First-principles data

HSE06 gives TlLuO$_{2}$ in R$\bar{3}$m a calculated band gap of 1.93 eV.
HSE06 predicts that Na$_{2}$Sr$_{2}$NF$_{3}$ in R$\bar{3}$m has a calculated band gap of 2.21 eV.
HSE06 predicts that CsPaO3 in Pm-3m has a calculated band gap of 4.78 eV.
r²SCAN predicts that KCr$_{3}$S$_{5}$ in C2/m has a calculated band gap of 1.09 eV.
HSE06 gives InGa$_{3}$As$_{4}$ in I$\bar{4}$2m a calculated band gap of 0.99 eV. In experiments on In0.25Ga0.75As (alloy, F-43m), the band gap is 1.18 eV (film, strained on GaAs, optical measurement).
r²SCAN0 gives K2GeF6 in P-3m1 a calculated band gap of 10.39 eV.
r²SCAN+rVV10 gives Rb3KNa2P2 in P3m1 a calculated band gap of 0.68 eV.
HSE06 gives Hg$_{2}$SiTe$_{4}$ in I$\bar{4}$ a calculated band gap of 1.26 eV.
r²SCAN+rVV10 gives AcTh2PS4 in Pna21 a calculated band gap of 0.98 eV.
PBE gives rock-salt yttrium monoselenide a calculated band gap of 0.00 eV. In the lab, it shows a band gap of 0 eV (a metal, no gap).
PBEsol predicts that diantimony pentoxide (Sb$_{2}$O$_{5}$) in Cc has a calculated band gap of 1.66 eV. In the lab, Sb2O5 (phase not stated) shows a band gap of 3.0 eV (anodic passive film on the metal).
r²SCAN gives Na$_{3}$CuTe$_{2}$ in Ibam a calculated band gap of 1.43 eV.
HSE06 gives Cs$_{3}$RbSe$_{2}$ in Pmc2$_{1}$ a calculated band gap of 2.89 eV.
HSE06 gives LiPbBr3 in Cmcm a calculated band gap of 4.08 eV.
HSE06 gives orthorhombic sodium tantalum oxide in Pnma a calculated band gap of 4.21 eV. Measurements on it find an optical gap of 4.0 eV (at room temperature, from the onset of optical absorption).
PBE predicts that NbVCl6 in Fdd2 has a calculated band gap of 0.00 eV.
r²SCAN gives TiMo in Fd$\bar{3}$m a calculated band gap of 0.00 eV.
r²SCAN+rVV10 predicts that TlSBr$_{7}$ in R3 has a calculated band gap of 2.12 eV.
r²SCAN+D4 gives CN$_{2}$S$_{2}$Cl$_{2}$ in C2/m a calculated band gap of 1.05 eV.
HSE06 gives Lu$_{2}$TiO$_{5}$ in Pnma a calculated band gap of 5.17 eV.
PBE predicts that EuAuGe in Imm2 has a calculated band gap of 0.00 eV.
r²SCANh predicts that SrCa$_{2}$PN in Pnma has a calculated band gap of 1.88 eV.
r²SCAN predicts that AgAl3As2Te2 in P-4m2 has a calculated band gap of 1.19 eV.
LDA predicts that LaCo$_{2}$As$_{2}$ in I4/mmm has a calculated band gap of 0.00 eV.